formula, space group, experimental value, functional, formation energy from the elements [eV/atom]
KGaSnSe4, I222, -, vdW-DF2, -0.69
YNiSb, F-43m, -, r2SCAN+D4, -1.00
L12 Pd3Sn, -, -, SCAN, -0.48
rock-salt YSb, Fm-3m, formation enthalpy = -53 kcal/mol (NaCl type), "HSE06, corrected for spin-orbit coupling", -1.38
NiB, Cmcm, "formation enthalpy = -46.4 kJ/mol (orthorhombic, 298 K)", vdW-DF3-opt2, -0.24
Cu3N, Pm-3m, "formation enthalpy = 0.193 eV/atom (D0_9, 298.15 K)", rev-vdW-DF2, 0.25
D88 Zr5Si3, -, formation enthalpy = -614.2 kJ/mol (hexagonal), HSE06, -0.92
LuFe2O4, R-3m, -, HSE06, -2.36
1T-NiTe2, P-3m1, formation enthalpy = -21 kcal/mol (298 K), PBE0, -0.28
ferroelectric NaNO2, -, "formation enthalpy = -359 kJ/mol (rhombic, 298 K)", PBE+D3, -0.94
B2 TiRu, -, formation enthalpy = -154 kJ/mol (by calorimetry), r2SCAN, -0.83
SrIn2O4, Pnma, -, r2SCANh, -2.24